Calculated properties

We ran HSE06 on AlSiO3 in P-31m, trigonal and found that its V/N is 10.7 Å^3/atom. We ran r2SCAN on TiZrC in C2/m, monoclinic and found that its V/N is 15.3 Å^3/atom. Measurements on SnSe2 (P-3m1) find a volume of 25.73 Å³/atom (diffraction). When stannic selenide in R-3m, rhombohedral is calculated with r2SCAN+D3(BJ), the V/N is 26.7 Å^3/atom. When ordered Rb0.5K0.5Mg3CdP3 in Fmm2, orthorhombic is calculated with PBEsol, the V/N is 23.7 Å^3/atom. We ran PET-MAD-S 1.6 (machine-learned potential) on Mo2Sb3 in C2/m, monoclinic and found that its V/N is 21.6 Å^3/atom. When MgZnTe2 in I-42d is calculated with PBEsol, the V/N is 30.6 Å^3/atom. We ran r2SCAN on ordered LaAs0.5Sb0.5 in P4/mmm, tetragonal and found that its V/N is 32.7 Å^3/atom. When RbScS2 (R-3m) is measured, the volume is 23.98 Å³/atom (293 K, diffraction). When RbScS2 in R-3m is calculated with PBEsol, the V/N is 23.5 Å^3/atom.